formula	symmetry	case	theory	remark	ω_max(Γ) [1/cm]	measured
antiperovskite La3AlC	-	-	MACE-MPA-0 (machine-learned potential)	without LO-TO splitting	135	-
B1 lead monosulfide	-	shear strain of +4.5% between the [110] and [001] directions	rev-vdW-DF2	without LO-TO splitting	68	unstrained PbS (Fm-3m): highest zone-centre phonon = 65.04 cm⁻¹ (300 K, zone-centre TO phonon)
lithium hexahydridoplatinate(IV)	Fm-3m	biaxial ε∥ = +1.2%, (001) plane	r2SCAN	without LO-TO splitting	2208	-
Nb3B4	Immm	-	HSE12s	without LO-TO splitting	777	-
Ca2H2BrI	P4mm	in the Sr2H2BrI lattice	PBEsol	without LO-TO splitting	893	-
Ba2P	Fm-3m	-	rev-vdW-DF2	without LO-TO splitting	186	-
Ti2CoIr3	R-3m	-	PBEsol	without LO-TO splitting	344	-
chromium silicon tritelluride	R-3	+2.4% strain along [1-100], no Poisson relaxation	rVV10	without LO-TO splitting	481	unstrained CrSiTe3 (R-3): highest zone-centre phonon = 518.4 cm⁻¹ (single crystal, high-resolution Raman)
Zn2HgO3	R-3m	-	r2SCAN	without LO-TO splitting	673	-
ZnHfN2	I-42d	biaxial ε∥ = +1.6%, (001) plane	r²SCAN+D3(BJ)	without LO-TO splitting	749	-
sodium sulfhydrate	P21/m	-	HSE06	without LO-TO splitting	2663	-
Sc3Y2GaN6	P-6m2	-	r²SCAN+D3(BJ)	without LO-TO splitting	787	-
Gd3ScO	Pm-3m	pressure: 6 GPa	HSE06	not the ground state; without LO-TO splitting	323	-
CdZn3Se4	P-4m2	-0.75% biaxial strain in the (110) plane	HSE06	without LO-TO splitting	232	-
LaWN2	P4/mmm	-	vdW-DF-C09	without LO-TO splitting	630	-
Ba2CaH6	Fm-3m	-	r2SCAN	without LO-TO splitting	1216	-
RbCsY2Se4	P-6m2	-	PET-OMAD-S (machine-learned potential)	without LO-TO splitting	229	-
lanthanum orthovanadate	I41/a	I41/a starting geometry	PBEsol	without LO-TO splitting	833	LaVO4 (monazite, P21/c): highest zone-centre phonon = 881 cm⁻¹ (infrared)
Mg6CdZnTe8	P4/mmm	-	MACE-MPA-0 (machine-learned potential)	without LO-TO splitting	165	-
1T-niobium(IV) selenide	-	-	HSE06+D3(BJ)	without LO-TO splitting	336	-
YZr4O9	P1	pressure: 2.5 GPa	PET-OMat-S (machine-learned potential)	without LO-TO splitting	599	-
NaAg3ZrSe4	P-43m	-	r2SCAN	without LO-TO splitting	269	-
As2STeSe	P2/m	-	r²SCAN+rVV10	without LO-TO splitting	249	-
NbPtNi4	F-43m	-	r2SCAN	without LO-TO splitting	420	-
Al3PSb2	P3m1	-	r2SCAN	without LO-TO splitting	433	-
CaAg4P2	Cmmm	-	r2SCAN	without LO-TO splitting	395	-
diindium selenide	P-3m1	-	PBEsol	without LO-TO splitting	132	-
Fr2CsCuF6	Fm-3m	on the lattice of Fr2CsAgF6	PBEsol	without LO-TO splitting	441	-
Mg3Co4Si4	I-43m	-	PBEsol	without LO-TO splitting	530	-
KAuSe	Cmcm	-	PBEsol	without LO-TO splitting	236	-
B2 PdLi	-	-	optB88-vdW	without LO-TO splitting	371	-
TaTiNbAu	P4mm	-	PET-OMat-S (machine-learned potential)	without LO-TO splitting	239	-